Computed values

According to r²SCAN+rVV10, wurtzite GaN with Mg on 37.5% of the cation sites and Mo on 12.5% of the cation sites (stress-free, one quasi-random Ga24Mg18Mo6N48 cell) (remark: not checked against measurements) has a lattice constant a of 3.293 Å and a lattice constant c of 5.192 Å.
At the DFT (LDA) level, NaTaO3 (perovskite) ((111) film at +2% biaxial strain, space group P21/c, pseudocubic axes a ≤ b ≤ c) (remark: not checked against measurements) shows a lattice constant a of 3.875 Å, a lattice constant b of 3.875 Å, a lattice constant c of 3.887 Å, a volume per formula unit of 58.32 Å³, a mean bond angle at the anions that join octahedra of 157.3 degrees and a largest deviation of a cell angle from 90° of 1.4 degrees.
According to DFT (LDA), Na and Sc co-doped wurtzite ZnO (8.33% and 8.33% of cation sites, respectively) (stress-free, one quasi-random Zn40Na4Sc4O48 cell) (remark: not checked against measurements) has a lattice constant a of 3.245 Å and a lattice constant c of 5.137 Å.
At the DFT (r2SCAN) level, layered hexagonal (held flat) AlN with As on 8.33% of the anion sites (stress-free, Al48N44As4 cell) (remark: not checked against measurements) shows a lattice constant a of 3.451 Å and a lattice constant c of 4.081 Å.
According to DFT (LDA), a SrTiO3-based perovskite alloy with 2 Nd on the Sr sublattice and 2 Al on the Ti sublattice per 8 formula units (one quasi-random cell, stress-free, space group Amm2, pseudocubic axes a ≤ b ≤ c) (remark: not checked against measurements) has a lattice constant a of 3.804 Å, a lattice constant b of 3.825 Å, a lattice constant c of 3.825 Å, a volume per formula unit of 55.66 Å³, a mean bond angle at the anions that join octahedra of 167.1 degrees and a largest deviation of a cell angle from 90° of 0.2 degrees.
According to DFT (LDA), B1 SrO with 2 substitutional Ba on the Sr sublattice per 16-formula-unit supercell (one quasi-random cell, stress-free, space group Fmmm, pseudocubic axes a ≤ b ≤ c) (remark: not checked against measurements) has a lattice constant a of 5.119 Å, a lattice constant b of 5.119 Å, a lattice constant c of 5.119 Å, a volume per formula unit of 33.53 Å³ and a largest deviation of a cell angle from 90° of 0.1 degrees.
At the DFT (LDA) level, layered hexagonal GaN alloyed with Mg and Ge (25% and 25% of the cation sublattice, respectively), flat layers imposed (stress-free, one quasi-random Ga24Mg12Ge12N48 cell) (remark: not checked against measurements) shows a lattice constant a of 3.345 Å and a lattice constant c of 4.483 Å.
At the DFT (PBEsol) level, rs-GaN with 4.17 cation% Sr and 4.17 cation% Ti (stress-free, one quasi-random Ga44Sr2Ti2N48 cell) (remark: not checked against measurements) shows a lattice constant a of 4.275 Å.
According to DFT (r2SCAN), equiatomic iron-cobalt [Pm-3m] has a lattice constant a of 2.836 Å. In experiments on it, a = 2.856 Å.
At the DFT (PBEsol) level, perovskite BaZrO3 with 1 Bi for Ba and 1 Na for Ba in 8 formula units (lowest arrangement found, stress-free, space group Pm, pseudocubic axes a ≤ b ≤ c) (remark: not checked against measurements) shows a lattice constant a of 4.147 Å, a lattice constant b of 4.178 Å, a lattice constant c of 4.180 Å, a volume per formula unit of 72.42 Å³, a mean bond angle at the anions that join octahedra of 168.9 degrees and a largest deviation of a cell angle from 90° of 0.3 degrees.
According to DFT (PBEsol), layered hexagonal AlN alloyed with Mg and Zr (16.7% and 16.7% of the cation sublattice, respectively), flat layers imposed (clamped to the wurtzite phase's (0001) plane at -3% biaxial strain, one quasi-random Al32Mg8Zr8N48 cell) (remark: not checked against measurements) has a lattice constant a of 3.153 Å and a lattice constant c of 4.697 Å.
According to DFT (PBEsol), HfO2:(Y,V) in the polar Pca2₁ phase, on 3.12% and 3.12% of cation sites respectively (stress-free, one quasi-random Hf30YVO64 cell) (remark: not checked against measurements) has a lattice constant a of 5.247 Å, a lattice constant b of 5.019 Å and a lattice constant c of 5.048 Å.
At the DFT (r2SCAN) level, zinc blende BeO with Zn on 8.33% of the cation sites (stress-free, one quasi-random Be44Zn4O48 cell) (remark: not checked against measurements) shows a lattice constant a of 3.862 Å.
According to DFT (LDA), layered hexagonal (held flat) AlN with Ca on 12.5% of the cation sites and Sn on 12.5% of the cation sites (stress-free, one quasi-random Al36Ca6Sn6N48 cell) (remark: not checked against measurements) has a lattice constant a of 3.402 Å and a lattice constant c of 4.324 Å.
According to hybrid DFT (HSE06), polar orthorhombic Hf0.25Zr0.75O2 (space group 29) with a cation-site Ti fraction of 3.12% (stress-free, one quasi-random Zr24Hf7TiO64 cell) (remark: not checked against measurements) has a lattice constant a of 5.265 Å, a lattice constant b of 5.042 Å and a lattice constant c of 5.072 Å.
According to DFT (r2SCAN), zinc blende ZnO doped with Sn on 4.17% of cation sites, charge-compensated by cation vacancies on 4.17% of cation sites (stress-free, one quasi-random Zn44Sn2O48 cell) (remark: not checked against measurements) has a lattice constant a of 4.569 Å.
According to r²SCAN+rVV10, layered hexagonal (held flat) Al0.75Sc0.25N with P on 2.08% of the anion sites (stress-free, one quasi-random Al36Sc12PN47 cell) (remark: not checked against measurements) has a lattice constant a of 3.402 Å and a lattice constant c of 4.303 Å.
At the DFT (r2SCAN) level, boron phosphide [F-43m] shows a lattice constant a of 4.535 Å. Experiment gives it a = 4.54 Å (zinc blende, single crystal, 300 K, single-crystal XRD).
At the DFT (r2SCAN) level, sphalerite-structure AlN:Sb (4.17 at.% of cations) (stress-free, one quasi-random Al46Sb2N48 cell) (remark: not checked against measurements) shows a lattice constant a of 4.400 Å.
According to DFT (LDA), layered hexagonal AlN alloyed with Li and V (8.33% and 8.33% of the cation sublattice, respectively), flat layers imposed (stress-free, one quasi-random Al40Li4V4N48 cell) (remark: not checked against measurements) has a lattice constant a of 3.281 Å and a lattice constant c of 4.126 Å.
According to DFT (PBEsol), perovskite BaZrO3 with 1 substitutional Y_Zr and 1 interstitial H in 8 formula units (lowest arrangement found, stress-free, space group P1, pseudocubic axes a ≤ b ≤ c) (remark: not checked against measurements) has a lattice constant a of 4.180 Å, a lattice constant b of 4.206 Å, a lattice constant c of 4.220 Å, a volume per formula unit of 74.19 Å³, a mean bond angle at the anions that join octahedra of 167.9 degrees and a largest deviation of a cell angle from 90° of 0.4 degrees.
According to r²SCAN+rVV10, ZrO2:(Si,Sn) in the polar Pca2₁ phase, on 3.12% and 3.12% of cation sites respectively (stress-free, one quasi-random Zr30SiSnO64 cell) (remark: not checked against measurements) has a lattice constant a of 5.293 Å, a lattice constant b of 5.048 Å and a lattice constant c of 5.071 Å.
At the r²SCAN+rVV10 level, layered hexagonal GaN alloyed with Li and Zr (12.5% and 25% of the cation sublattice, respectively), flat layers imposed (stress-free, one quasi-random Ga30Zr12Li6N48 cell) (remark: not checked against measurements) shows a lattice constant a of 3.453 Å and a lattice constant c of 4.609 Å.
According to RPBE, niobium nitride [Fm-3m] (under a constant hydrostatic tension of 2 GPa) (remark: in r2SCAN the structure is unstable, or nearly so, even before it's strained) has a lattice constant a of 4.452 Å. In experiments on NbN (NaCl type, Fm-3m) at ambient pressure, a = 4.394 Å (298 K).